isotropic Eliashberg theory in r2SCAN run on Zr₅TiN₆ (#164) finished: superconducting transition temperature from isotropic Eliashberg theory = 13.2 K
Eliashberg theory (on r2SCAN's linear response, with PBEsol's spin-orbit correction) run on Pd6Te5Se (P-62m), spin-orbit: if heavy finished: superconducting transition temperature from isotropic Eliashberg theory = 4.4 K, superconducting transition temperature from anisotropic Eliashberg theory in r2SCAN, including any correction for spin-orbit coupling = 4.8 K, electron-phonon coupling parameter λel-ph = 0.88, ω_log (r2SCAN, with any SOC correction) = 8.6 meV, electronic heat capacity coefficient calculated with r2SCAN, after any correction for spin-orbit interaction = 31.79 mJ/(mol K²), intrinsic London penetration depth from r²SCAN, with any correction for spin-orbit coupling = 61 nm
isotropic Eliashberg theory in r2SCAN run on Sc₈AsSe₇ (#225) finished: superconducting transition temperature from isotropic Eliashberg theory = 2.0 K
Eliashberg theory (on r2SCAN's linear response, with PBEsol's spin-orbit correction) run on Sn₆SbAs₇ (#148), spin-orbit: if heavy finished: superconducting transition temperature from isotropic Eliashberg theory = 4.8 K, superconducting transition temperature from anisotropic Eliashberg theory in r2SCAN, including any correction for spin-orbit coupling = 4.8 K, electron-phonon coupling parameter λel-ph = 0.81, ω_log (r2SCAN, with any SOC correction) = 11.1 meV, electronic heat capacity coefficient calculated with r2SCAN, after any correction for spin-orbit interaction = 20.55 mJ/(mol K²), intrinsic London penetration depth from r²SCAN, with any correction for spin-orbit coupling = 35 nm
isotropic Eliashberg theory in PBEsol run on SrPd₂Ge (#166) finished: superconducting transition temperature from isotropic Eliashberg theory = 0.7 K
isotropic Eliashberg theory in r2SCAN run on beta1-Cu3Al (Fm-3m) finished: superconducting transition temperature from isotropic Eliashberg theory = 0.0 K
isotropic Eliashberg theory in r2SCAN run on Zr₄NbN₅ (#87) finished: superconducting transition temperature from isotropic Eliashberg theory = 13.8 K
isotropic Eliashberg theory in r2SCAN run on tetragonal pentamolybdenum trisilicide (#140) finished: superconducting transition temperature from isotropic Eliashberg theory = 1.3 K
isotropic Eliashberg theory in PBEsol run on HfTeS (P-3m1) (remark: relaxed again to a volume 9% smaller than its try's) finished: superconducting transition temperature from isotropic Eliashberg theory = 0.0 K
isotropic Eliashberg theory in r2SCAN run on CaPd₅ (#191) finished: superconducting transition temperature from isotropic Eliashberg theory = 0.3 K
isotropic Eliashberg theory in r2SCAN run on NbGe₂ (niobium digermanide) (#70), spin-orbit: if heavy finished: superconducting transition temperature from isotropic Eliashberg theory = 1.0 K [observed: NbGe2 (P6222): superconducting temperature = 2 K (roughly, by heat capacity, on a single crystal)]
isotropic Eliashberg theory in r2SCAN run on HfTi₂TaN₄ (#139) finished: superconducting transition temperature from isotropic Eliashberg theory = 23.7 K
isotropic Eliashberg theory in r2SCAN run on Sc4As3S (Cmmm) finished: superconducting transition temperature from isotropic Eliashberg theory = 0.0 K
isotropic Eliashberg theory in r2SCAN run on Mg₃B₄O (#156) finished: superconducting transition temperature from isotropic Eliashberg theory = 23.0 K
Eliashberg theory (on r2SCAN's linear response, with PBEsol's spin-orbit correction) run on pyrite-type rhodium ditelluride, spin-orbit: if heavy finished: superconducting transition temperature from isotropic Eliashberg theory = 3.8 K, superconducting transition temperature from anisotropic Eliashberg theory in r2SCAN, including any correction for spin-orbit coupling = 4.7 K, electron-phonon coupling parameter λel-ph = 0.72, ω_log (r2SCAN, with any SOC correction) = 12.3 meV, electronic heat capacity coefficient calculated with r2SCAN, after any correction for spin-orbit interaction = 7.97 mJ/(mol K²), intrinsic London penetration depth from r²SCAN, with any correction for spin-orbit coupling = 68 nm [observed: superconducting temperature = 1.51 K (C2)]
Eliashberg theory (on r2SCAN's linear response, with PBEsol's spin-orbit correction) run on TlPb2 (P-3m1), spin-orbit: if heavy finished: superconducting transition temperature from isotropic Eliashberg theory = 7.4 K, superconducting transition temperature from anisotropic Eliashberg theory in r2SCAN, including any correction for spin-orbit coupling = 7.6 K, electron-phonon coupling parameter λel-ph = 2.15, ω_log (r2SCAN, with any SOC correction) = 3.9 meV, electronic heat capacity coefficient calculated with r2SCAN, after any correction for spin-orbit interaction = 11.60 mJ/(mol K²), intrinsic London penetration depth from r²SCAN, with any correction for spin-orbit coupling = 51 nm